HSEsol run on Ca2SF2 (P-3m1), +3% shear strain between [0001] and [1-100] finished: calculated smallest direct gap = 4.652 eV, energy relative to the unstrained cell = 2.470 meV/atom, shear stress = 1.558 GPa
evGW@r2SCAN run on Sn2Zn2SSe3 (R3m) finished: calculated smallest direct gap = 1.645 eV
PET-OMAD-S (machine-learned potential) run on zinc-blende InP, +3.6% shear, axes [110] and [001] finished: energy relative to the unstrained cell = 4.502 meV/atom, shear stress = 1.552 GPa
DFT-LDA run on beta-ZrSi, ε_[010] = -1.2%, uniaxial finished: density of states within about 0.2 eV of the Fermi level = 0.289 states/eV per atom
AM05 run on trigonal RbLiGeF6 (P312, No. 149) finished: calculated smallest direct gap = 6.534 eV
HSE run on tetragonal V2Pt3Zn (P4/mmm, No. 123) finished: elastic constant C33 = 367.3 GPa, elastic constant C44 = 130.4 GPa, Poisson's ratio (Hill average) = 0.278, longitudinal speed of sound in a polycrystal = 5.204 km/s, transverse speed of sound in a polycrystal = 2.885 km/s, elastic Debye temperature = 397.4 K
r²SCAN run on orthorhombic BaCuAs2 (Cmcm, No. 63), under biaxial strain of -1.5% in the (001) plane finished: lattice constant a = 4.640 Å, lattice constant b = 16.80 Å, lattice constant c = 4.601 Å, density = 6.498 g/cm³, mean distance to the nearest neighbour = 2.723 Å, shortest distance from Cu to its first shell of neighbours = 2.517 Å
rSCAN run on tetragonal ZrAu6Al (P4/mmm, No. 123) (remark: doubtful: it includes the strain energy of another functional's geometry) finished: energy of formation = -0.23 eV/atom
PET-MAD-S 1.6+D3(BJ) (machine-learned potential) run on orthorhombic HfZrO4 (Pmmn, No. 59) finished: volume = 11.1 Å³/atom
vdW-DF-cx run on trigonal TiPd2O6 (P-31m, No. 162), using the ZrPd2O6 cell parameters finished: calculated smallest direct gap = 0.625 eV
WC run on monoclinic KTl2InF4 (Pm, No. 6) finished: calculated smallest direct gap = 2.279 eV
GGA-PBEsol run on tetragonal Ca2Ir2AlSi (P4mm, No. 99) finished: lowest optical phonon at the zone centre (negative if imaginary) = 133.6 cm⁻¹, resistivity from phonons at 300 K (in the basal plane) = 26.39 μΩ cm, resistivity from phonons at 300 K (along c) = 24.87 μΩ cm, electron-phonon coupling constant λ = 0.228, electrons' mean free path at 300 K = 8.363 nm
r²SCAN run on triclinic Na2La4Ta2S11O (P1, No. 1), under an applied pressure of 3 GPa (remark: without LO-TO splitting) finished: top optical phonon = 647 cm-1
GGA-PBEsol run on monoclinic InGaSe2 (C2/c, No. 15) finished: volume = 24.6 Å³/atom
GAM run on monoclinic Sr3CaAg6In2 (Pm, No. 6) finished: density of states within about 0.4 eV of the Fermi level = 0.558 states/eV per atom, energy of mixing from Sr2Ag3In and Ca2Ag3In in the Cm structure = 3.154 meV/atom
HSE run on FeSi-type RuGe, ε_[111] = +2%, uniaxial (remark: doubtful) finished: calculated smallest direct gap = 0.639 eV; vs experiment: unstrained RuGe (B20 cubic, P213): band gap = 0.15 eV (ceramic, electrical resistivity)